## Pd5Bi intermetallic [Cmme], [100] axis strained uniaxially by +2.25%
HSE06 hybrid DFT results
volume: 16.3 Å³/atom

## titanium tantalum selenide (TiTa2Se4) [C2/m]
PET-OMat-S (machine-learned potential) results
shear modulus (Hill average): 54.49 GPa
Young's modulus (Hill average): 135.9 GPa
Poisson's ratio (Hill average): 0.247
longitudinal speed of sound in a polycrystal: 4.317 km/s
transverse speed of sound in a polycrystal: 2.502 km/s
elastic Debye temperature: 305.7 K

## sodium uranium fluoride (Na2UF6) [P321]
GAM results
volume: 13.4 Å³/atom
measured: Na2UF6 (P3): volume = 13.01 Å³/atom (diffraction)

## monoclinic In2Ge2O7
MACE-MPA-0 (machine-learned potential) results
volume: 13.5 Å³/atom
measured: volume = 12.73 Å³/atom (300 K, diffraction)

## V5Ru3 intermetallic [P4/mmm]
HSE06 hybrid DFT results
formation energy: -0.44 eV/atom

## ordered Ba0.5Sr0.5AuSCl [P4mm]
r2SCAN meta-GGA results
remark: doubtful
hole mass (harmonic mean over directions): 4.002 m_e

## Mo4W5 intermetallic [C2/m], biaxial ε∥ = -2%, (001) plane
r2SCAN meta-GGA results
lattice constant a: 9.295 Å
lattice constant b: 4.387 Å
lattice constant c: 8.229 Å
density: 15.54 g/cm³
mean distance to the nearest neighbour: 2.683 Å
shortest distance from Mo to its first shell of neighbours: 2.681 Å

## bismuth selenide (Bi2Se3) [Pccn]
r2SCAN meta-GGA results
hole mass (harmonic mean over directions): 0.423 m_e
measured: Bi2Se3 (R-3m): hole mass = 0.12 m_e